Simulation summary

Within GW (G₀W₀@r²SCAN), Sr(BrO3)2 (Cc) is found to have a computed E_gap of 7.60 eV.
Pd5Pt2 (C2/m) was studied in DFT-HSE06, where its computed E_gap equals 0.00 eV.
Within DFT-HSE06, EuSr2Te3 (P-3m1) is found to have a computed E_gap of 1.59 eV.
Within DFT-HSE06, Sn2Pd3Sr (P6/mmm) is found to have a computed E_gap of 0.00 eV.
MoTl2CsCl8 (P2/m) was studied in DFT-HSE06, where its computed E_gap equals 0.48 eV.
Ta2AlO6 (P42/mnm) was studied in DFT-HSE06, where its computed E_gap equals 1.47 eV.
Within GW (G₀W₀@r²SCAN), GaAl3N4 (Cm) is found to have a computed E_gap of 5.50 eV. When GaAl3N4 (alloy, P63mc) is measured, the band gap is 5.2 eV (film, doped, 295 K, photoluminescence).
Ni7UO16B4 (Pnnm) was studied in DFT-HSE06, where its computed E_gap equals 2.32 eV.
C14H18Cl2N2 (C2) was studied in r²SCAN+rVV10, where its computed E_gap equals 4.06 eV.
Within DFT-HSE06, CrH2Br6 (C2/c) is found to have a computed E_gap of 1.58 eV.
Within DFT-r2SCAN, Li3TlCl6 (R3) is found to have a computed E_gap of 2.73 eV.
Within DFT-HSE06, La2MgNbO6 (P21/c) is found to have a computed E_gap of 1.68 eV.